Computed values

| Compound | Symmetry | System | Theory | Remark | Atomic volume [Å3/atom] | measured |
|---|---|---|---|---|---|---|
| ordered CdTe$_{0.25}$S$_{0.75}$ | No. 215 | +0.8% uniaxial strain along [111] | Stillinger-Weber (force field) | - | 27.1 | - |
| FeNiSi2O6 | R-3 | - | MACE-MPA-0 (machine-learned potential) | - | 11.1 | - |
| Ruddlesden–Popper Ba$_3$Zr$_2$O$_7$ | - | - | PET-OMAD-S (machine-learned potential) | - | 15.8 | - |
| MgNd | No. 123 | -1% biaxial strain in the (001) plane | PBEsol | doubtful: the cell may not be fully relaxed | 28.6 | unstrained MgNd (Pm-3m): volume = 29.23 Å³/atom (diffraction) |
| zincblende gallium arsenide | No. 216 | - | PET-OMAD-S+D3(BJ) (machine-learned potential) | - | 22.0 | volume = 22.59 Å³/atom (diffraction) |
| cubic lithium iodide | - | at 3 GPa | PBEsol | - | 23.1 | LiI (Fm-3m) at ambient pressure: volume = 27.00 Å³/atom (diffraction) |
| CoCuSi$_2$ | No. 31 | -0.75% biaxial strain in the (100) plane | PBE | - | 12.4 | - |
| La$_2$NiSnO$_6$ | No. 123 | - | PBEsol | - | 12.4 | - |
| Sc$_2$Ni$_2$N$_3$Br$_3$ | No. 187 | - | PBE | - | 16.9 | - |
| ordered In$_2$S$_{1.5}$Te$_{1.5}$ | No. 71 | at 2 GPa | PET-OMat-S (machine-learned potential) | - | 25.5 | - |
| TaMoIr$_3$Co$_3$ | No. 6 | - | PBE | - | 13.5 | - |
| Ba$_2$ZrPbO$_6$ | No. 123 | - | PBE | - | 15.7 | - |
| PdTe2 | P-3m1 | +2% uniaxial strain along [1-100] | PBE | - | 25.4 | unstrained PdTe2 (P-3m1): volume = 23.90 Å³/atom (113 K, diffraction) |
| ordered W$_{0.5}$Mo$_{0.5}$Si$_2$ | No. 3 | +3% biaxial strain in the (001) plane | PBEsol | - | 13.8 | - |
| ordered In$_{0.5}$Ga$_{0.5}$As | No. 26 | - | PET-OMat-S+D3(BJ) (machine-learned potential) | - | 25.6 | - |
| tantala | No. 65 | +0.8% uniaxial strain along [100] | PBEsol | - | 13.9 | unstrained Ta2O5 (Pmmm): volume = 12.73 Å³/atom (diffraction) |